With SevenNet-l3i5 (machine-learned potential), we obtain for Mg2ZnO3 (space group P63/mmc) an energy of formation of -2.2 eV per atom. Calculations on CaAl2ZrO6 (space group I-42m) with MACE-MPA-0+D3(BJ) (machine-learned potential) yield a lowest optical phonon at the zone centre (negative if imaginary) of -250.3 cm⁻¹. With DFT (r2SCAN), we obtain for LiHS (space group Ama2) a density of 1.421 g/cm³, a mean distance to the nearest neighbour of 1.721 Å, a lattice constant a of 6.085 Å, a lattice constant b of 5.520 Å, a lattice constant c of 5.568 Å and a shortest distance from Li to another atom of 2.478 Å. In experiments on it, a = 6.157, b = 5.618, c = 5.515 Å (diffraction, on the paper's own axes). In experiments on LiHS (P42/mmc), the density is 1.38 g/cm³. With LDA (VWN), we obtain for SbTe (space group Fm-3m) (remark: doubtful: it includes the strain energy of another functional's geometry) an energy relative to the P-3m1 structure of 102.1 meV/atom. Calculations on L11 NiCu (space group R-3m) (-1.2% biaxial strain in the (0001) plane) with DFT (PBEsol) yield a calculated band gap of 0.0 eV. Calculations on Er<sub>2</sub>Cr<sub>15</sub>Al<sub>2</sub> (space group R-3m) with DFT (PBE) yield a lattice constant a of 8.447 Å and a lattice constant c of 12.65 Å. With Vashishta (force field), we obtain for 24R-SiC (space group R3m) (-1% biaxial strain in the (0001) plane) a volume of 10 Å³ per atom. Experiment gives unstrained SiC (24-layer polytype, R3m) a volume of 10.37 Å³/atom (diffraction). Calculations on TiMo<sub>3</sub> (space group Cmmm) with SevenNet-l3i5 (machine-learned potential) yield a bulk modulus of 218 GPa. With HSEsol, we obtain for InCuGa<sub>2</sub>O<sub>4</sub> (space group P-6m2) a calculated band gap of 0.0 eV. Calculations on WMo3SeTe7 (space group P3m1) with HSE06@PBE yield a calculated smallest direct gap of 1.140 eV. With SevenNet-l3i5 (machine-learned potential), we obtain for WMoCuAl<sub>5</sub> (space group P4/mmm) (biaxially strained by -1.5% in the (110) plane) an energy relative to the unstrained cell of 5.934 meV/atom and a mean in-plane stress, positive in tension of -4.387 GPa. With EAM (force field), we obtain for TiAl (space group P-6m2) (-3% biaxial strain in the (0001) plane, other dimensions held) an energy relative to the unstrained cell of 19.36 meV/atom and a mean in-plane stress, positive in tension of -6.883 GPa. Calculations on RhCo (space group P-6m2) with DFT (PBE) yield a volume of 13 Å³ per atom. With DFT (PBEsol), we obtain for SrPbTi<sub>2</sub>O<sub>6</sub> (space group P4mm) a lattice constant a of 3.899 Å, a lattice constant c of 7.905 Å, a density of 6.724 g/cm³ and a mean distance to the nearest neighbour of 2.056 Å. With MACE-MPA-0 (machine-learned potential), we obtain for ordered Ge<sub>0.25</sub>Si<sub>0.75</sub> (space group P-4m2) (biaxially strained by +3% in the (100) plane) a lowest optical phonon at the zone centre (negative if imaginary) of 138.8 cm⁻¹. With DFT (PBEsol), we obtain for a freestanding sheet of CrMoO<sub>6</sub> (under an in-plane biaxial strain of -1%) a mean electron mass of 0.91 electron masses. With DFT (PBEsol), we obtain for La<sub>3</sub>TiAl<sub>2</sub>O<sub>9</sub> (space group P4/mmm) a volume of 11 Å³ per atom. With rev-vdW-DF2, we obtain for MnPSe<sub>3</sub> (space group C2/m) (cell parameters taken from MnPS<sub>3</sub>) a largest spin moment on one atom of 3.963 μB. In experiments on MnPSe3 (R-3), the ordered moment is 4.67 μB (for Mn, give or take 0.15, at 15 K, by neutron total scattering, on a powder). Calculations on Zn<sub>3</sub>GeO<sub>4</sub> (space group R3m) (biaxially strained by +0.5% in the (0001) plane) with r2SCAN+rVV10 yield a strain normal to the (0001) plane of -0.379 %. With DFT (PBEsol), we obtain for a sheet of In4TeSe2S a mean electron mass of 0.19 electron masses. Calculations on ordered WS<sub>0.25</sub>Se<sub>1.75</sub> (space group P3m1) with GLLB-SC (remark: doubtful) yield a mean electron mass of 0.49 electron masses. With DFT (LDA), we obtain for MgZn5Sb4 (space group P-42m) (at 1.5 GPa) (remark: doubtful) a density of states within about 0.2 eV of the Fermi level of 0.203 states/eV per atom. Calculations on ordered Hf<sub>0.25</sub>Ti<sub>0.75</sub>O<sub>2</sub> (space group Immm) (biaxially strained by +1.5% in the (001) plane) with AM05 yield a volume of 11 Å³ per atom. With HSE06@PBE, we obtain for GeSi2N4 (space group Pm) (-2.4% biaxial strain in the (100) plane) a calculated smallest direct gap of 5.098 eV. With DFT (r2SCAN), we obtain for fcc Ni a density of states within about 0.2 eV of the Fermi level of 1.264 states/eV per atom, a mean Fermi velocity of 3.461 10⁵ m/s, a spin polarisation near the Fermi level of -77.61 % and a largest spin moment on one atom of 0.759 μB. As measured, it has an ordered moment of 0.62 μB (for Ni, neutron scattering). With PET-OMAD-S (machine-learned potential), we obtain for TaScLi2Te4 (space group P2/m, monoclinic) (remark: without LO-TO splitting) a top optical phonon of 297 cm⁻¹. Calculations on cooperite (PtS) (biaxially strained by +2% in the (001) plane) with DFT (PBEsol) (remark: without LO-TO splitting) yield a top optical phonon of 471 cm⁻¹. With DFT (PBEsol), we obtain for MgPdTe<sub>4</sub> (space group P2<sub>1</sub>/c) (biaxially strained by -1% in the (010) plane) a volume of 26 Å³ per atom. With DFT (PBEsol), we obtain for Sn2GeSiO8 (space group Cmmm) (-1% uniaxial strain along [010]) a mean electron mass of 0.23 electron masses. Calculations on ordered Zr<sub>0.75</sub>Ti<sub>0.25</sub>O<sub>2</sub> (space group Pmm2) with DFT (PBEsol) yield a volume of 11 Å³ per atom. With DFT (PBEsol), we obtain for CuZn (space group P4/mmm) a volume of 12 Å³ per atom. Experimentally, CuZn (Pm-3m) has a volume of 12.77 Å³/atom (diffraction). With WC, we obtain for Ru (space group Fm-3m) a density of states within about 0.2 eV of the Fermi level of 1.106 states/eV per atom and a mean Fermi velocity of 6.695 10⁵ m/s.